Computed values

Sc2S3 (space group C2/c), (010) surface, 21.7 Å film / PBEsol / calculated smallest direct gap 1.029 eV; vs measured: bulk Sc2S3 (Fddd): band gap 2.8 eV
4H-lead(II) iodide, freestanding sheet, 4 layers / r²SCAN+rVV10 / calculated smallest direct gap 2.669 eV; vs measured: PbI2 (P63mc): optical gap 2.58 eV (nanostructure, 3 layers, 3 nm, 4 K, exciton photoluminescence peak wavelength)
Al2SiTe (space group I-42d) / HISS / calculated smallest direct gap 1.820 eV / hole mass (harmonic mean over directions) 0.274 m_e
barium molybdate (100) (space group P2$_1$/m, #11), 13.8 Å film / LDA / calculated smallest direct gap 4.228 eV; vs measured: bulk BaMoO4 (scheelite, I41/a): optical gap 4.5 eV (powder, ball-milled 5 h at 500 rpm, crystallite size 24 nm, UV-Vis absorption)
LaCN$_2$F (110) (space group P2$_1$/m, #11), 12.6 Å film / HISS / calculated smallest direct gap 4.974 eV
Ca$_2$AsI (11-20) (space group R-3m, #166), 4.3 Å film / HISS+SOC / calculated smallest direct gap 2.334 eV
Cs$_2$AuBr$_7$ (space group I4/mmm, #139) / sX-LDA / calculated smallest direct gap 1.720 eV
ordered Mg$_{0.4}$Zn$_{0.6}$S$_{0.8}$Se$_{0.2}$ (010) (space group Cm, #8), 3.9 Å film / HISS+SOC / calculated smallest direct gap 4.552 eV
low-cristobalite AlPO4 (space group C2221), (110) surface, 10.2 Å film / HSE06@PBE / calculated smallest direct gap 7.213 eV
CaBi2F8 (space group I4/mmm) / HSE06 / calculated smallest direct gap 5.309 eV / hole mass (harmonic mean over directions) 3.165 m_e
α-tin monoselenide, freestanding sheet, 3 layers / rev-vdW-DF2 / calculated smallest direct gap 0.896 eV; vs measured: bulk SnSe (orthorhombic, Pnma): smallest direct gap 1.2 eV (300 K)
TlPS$_3$ (110) (space group Immm, #71), 20.5 Å film / HSE06 / calculated smallest direct gap 2.911 eV
Ga$_3$NP$_2$ (010) (space group Imm2, #44), 10.9 Å film / PBEsol / calculated smallest direct gap 0.374 eV
barium orthosilicate (space group P2$_1$/m, #11) / HLE16 / calculated smallest direct gap 6.084 eV
CdSn$_5$Se$_6$ (010) (space group C2/m, #12), 18.8 Å film / HSE06 / calculated smallest direct gap 0.365 eV
Ge3Si (space group Pmm2), (010) surface, 6.5 Å film, hydrogen-capped / r²SCAN+D3(BJ) / calculated smallest direct gap 1.224 eV
RbAgF2 (space group R-3m), (10-10) surface, 4.7 Å film / HSE06 / calculated smallest direct gap 3.526 eV
KCaSbI$_6$ (11-20) (space group P312, #149), 15.7 Å film / HSE06 / calculated smallest direct gap 3.021 eV
Pb3CdS2Se2 (space group R-3m) / r²SCAN+rVV10 / calculated smallest direct gap 0.878 eV
ordered CdSe$_{0.5}$Te$_{0.5}$ (010) (space group Cm, #8), 11.1 Å film / HSE06 / calculated smallest direct gap 2.069 eV
ThOPo (space group P4/nmm, #129) / rVV10 / calculated smallest direct gap 0.520 eV
TaIrO$_4$ (space group C2/m, #12) / HISS+SOC / calculated smallest direct gap 3.928 eV
Re2SSe3 (space group P-1), two-dimensional crystal, 1 monolayer / HSE06+D3 / calculated smallest direct gap 2.019 eV
Ca$_2$AlTaO$_6$ (010) (space group P2$_1$/c, #14), 10.8 Å film / HSE06 / calculated smallest direct gap 4.945 eV
silicon monoselenide (space group Cmc2$_1$, #36), freestanding sheet, 3 layers / HSE06+D3 (remark: doubtful) / calculated smallest direct gap 0.742 eV / hole mass (harmonic mean over directions) 0.322 m_e
ordered In$_2$S$_{1.5}$Se$_{1.5}$ (100) (space group C2, #5), 19.6 Å film / HSEsol / calculated smallest direct gap 0.999 eV
Rb$_2$AgNbS$_4$, (010)-cut slab, about 14 Å thick, with Te for the outermost S / HSE06 / calculated smallest direct gap 2.004 eV
AlBNP (space group P3m1, #156) / HSE06 / calculated smallest direct gap 2.243 eV
Sr$_2$ZrSnO$_6$ (010) (space group P2$_1$/c, #14), 5.8 Å film / HISS / calculated smallest direct gap 5.095 eV
potassium tribromide (space group R-3m, #166) / HSE06 / calculated smallest direct gap 3.540 eV
Mg$_3$S$_2$Se (010) (space group Cc, #9), 12.2 Å film / HISS / calculated smallest direct gap 4.501 eV
ordered In$_{0.5}$Ga$_{0.25}$Al$_{0.25}$Te (space group C2, #5) / HSE06 / calculated smallest direct gap 1.168 eV / hole mass (harmonic mean over directions) 0.665 m_e